In1 N2 Sc1 (#164) by PBEsol -> reciprocal of the direction-averaged inverse hole effective mass 0.403 m₀, Hill-averaged shear modulus G<sub>H</sub> 124.2 GPa, Hill-averaged Young's modulus 307.5 GPa, second-order elastic constant C<sub>11</sub> 381.2 GPa, second-order elastic constant C<sub>12</sub> 110.9 GPa
Co2FeSi (Fm-3m) by PBE -> density 7.554 g/cm³, mean nearest-neighbour (NN) spacing 2.433 Å, cell parameter a 5.619 Å, average nearest-neighbor distance at the 8-coordinate Co site 2.433 Å [observed: a = 5.64 Å (Heusler)]
Cl5 Cs2 I1 Sn1 (#107), (100) biaxial strain, ε = -1.5% by HSE06@PBE -> calculated lowest direct bandgap 2.589 eV
Ag5 Ni1 Sn2 (#59), (100) biaxial strain, ε = +0.8% by PBEsol -> cell parameter a 4.610 Å, cell length b 5.792 Å, unit cell dimension c 10.36 Å, density 10.04 g/cm³, mean nearest-neighbour (NN) spacing 2.808 Å, distance from silver to the closest atom in its first coordination shell 2.786 Å
Si1 Sn1 (#194) by PET-OMAD-S (machine-learned potential) -> incompressibility 67 GPa
Mg1 O2 Zn1 (#12) by rigid-ion Morse (force field) -> volume 12.4 Å3/atom
Sn3VS8 (Pmm2) by PBEsol -> net magnetic moment μ 0.07 μ_B/atom
Ni1 Pd1 (#166), (0001) biaxial strain, ε = +1.5% by PBEsol -> net magnetic moment μ 0.50 μ_B/atom
Ru2 Ta1 Ti1 (#225) by r²SCAN -> incompressibility 251 GPa
CuMg4As3 (P-6m2), at 6 GPa by PBE -> density of states within about 0.2 eV of the Fermi energy 0.269 states/eV per atom
Pd6Ge2Si (P-6) by r²SCAN -> density of states within about 0.2 eV of the Fermi energy 0.199 states/eV per atom
Mo1 Si1 Sn1 (#153), (0001) biaxial strain, ε = -1% by PBEsol -> strain energy E<sub>s</sub> 3.257 meV/atom, direction-averaged in-plane stress σ<sub>ip</sub> (positive for tension) -3.297 GPa
tetragonal HfO<sub>2</sub> by r²SCAN -> volume 11.1 Å3/atom [observed: HfO2 (P21/c): volume 11.53 Å³/atom (diffraction)]
Re (Fm-3m) by LDA -> density of states within about 0.2 eV of the Fermi energy 0.848 states/eV per atom, average band velocity magnitude at E<sub>F</sub> 7.535 10⁵ m/s, Hill-averaged shear modulus G<sub>H</sub> 201.1 GPa, Hill-averaged Young's modulus 517.4 GPa, second-order elastic constant C<sub>11</sub> 612.4 GPa, second-order elastic constant C<sub>12</sub> 299.7 GPa [observed: Re (P63/mmc): shear modulus 180 GPa (polycrystal), Young's modulus 470 GPa (soft)]
C1 Hf1 N1 Nb1 (#160), -0.5% [0001] uniaxial strain by WC -> density of states within about 0.2 eV of the Fermi energy 0.337 states/eV per atom, average band velocity magnitude at E<sub>F</sub> 6.586 10⁵ m/s
BeNi (Pm-3m) by PBEsol -> volume 8.6 Å3/atom
Ni2 S1 Se1 (#187) by PET-OMat-S (machine-learned potential) -> incompressibility 119 GPa
Mo3 O12 W1, two-dimensional crystal, uniaxial ΔL/L<sub>0</sub> = +2% along the in-plane direction orthogonal to a shortest lattice vector by PBEsol (remark: doubtful) -> valence band maximum below the vacuum level 8.05 eV
F2 H2 Li1 Sc1 (#160) by SevenNet-l3i5+D3(BJ) (machine-learned potential) -> lowest zone-centre optic mode frequency (negative when imaginary) -202.5 cm-1
Ca2 Se1 Te1 (#166), (10-10) biaxial strain, ε = -2% by PET-OMAD-S (machine-learned potential) -> volume 27.4 Å3/atom
Cl2 Cr1 (#34) by PBEsol -> calculated E<sub>gap</sub> 0.71 eV
H1 Ni2 (#166) by optB88-vdW -> density of states within about 0.2 eV of the Fermi energy 1.153 states/eV per atom, average band velocity magnitude at E<sub>F</sub> 2.103 10⁵ m/s, spin polarization ratio near the Fermi energy -53.37 %, max. atomic spin moment m<sub>s</sub> 0.222 Bohr magnetons
Pt4 S10 Ta1 (#12), (100) biaxial strain, ε = -1% by PBE+D3(BJ) -> strain energy E<sub>s</sub> 1.466 meV/atom, direction-averaged in-plane stress σ<sub>ip</sub> (positive for tension) -1.192 GPa
spinel CuCrTiS<sub>4</sub> (#74), (100) biaxial strain, ε = +0.5% by r²SCAN -> net magnetic moment μ 0.43 μ_B/atom
Mg2 O6 Si1 Ti1 (#146) by RPBE -> volume 10.0 Å3/atom
O6 Pb2 Sn1 Zr1 (#99) by BLYP -> volume 15.4 Å3/atom
SnGe3Se4 (Pm), +3.38% shear strain between [010] and [001] by GW (G0W0 from PBE) -> calculated lowest direct bandgap 1.117 eV
Ge6 Hf4 Ni7 (#229), (001) biaxial strain, ε = +3% by PBEsol -> volume 14.4 Å3/atom
Co3 Ni3 Pt1 W1 (#115), +1% [110] uniaxial strain by r²SCAN -> density of states within about 0.2 eV of the Fermi energy 0.759 states/eV per atom, spin polarization ratio near the Fermi energy -22.96 %, max. atomic spin moment m<sub>s</sub> 1.702 Bohr magnetons, strain energy E<sub>s</sub> 0.735 meV/atom, uniaxial stress σ (positive in tension) 2.248 GPa
CdSn2ZnO4 (Imm2) by r2SCAN+D3(BJ) -> cell parameter a 5.439 Å, cell length b 5.602 Å, unit cell dimension c 8.632 Å, density 6.051 g/cm³, mean nearest-neighbour (NN) spacing 2.088 Å, distance from zinc to the closest atom in its first coordination shell 2.019 Å
SnFeGe (Ima2), spins alternating (110) planes by PBEsol -> density of states within about 0.4 eV of the Fermi energy 0.830 states/eV per atom, max. atomic spin moment m<sub>s</sub> 1.425 Bohr magnetons
Cr3Co3Ir2 (P-6m2), +1.6% biaxial strain in the (0001) plane by r²SCAN -> volume 11.8 Å3/atom